First-principles data

1. CuRu (Pm-3m), under 12 GPa pressure: PW91 cell volume per atom 12 Å3/atom
2. ordered In0.5Ga0.5As (P3m1): PBE cell volume per atom 27 Å3/atom
3. CGeSi6 (R3), under biaxial strain of -3% in the (0001) plane: GFN1-xTB (tight binding) cell volume per atom 17 Å3/atom
4. galena (lead sulfide): revPBE cell volume per atom 28 Å3/atom [measured: volume = 26.15 Å³/atom (diffraction)]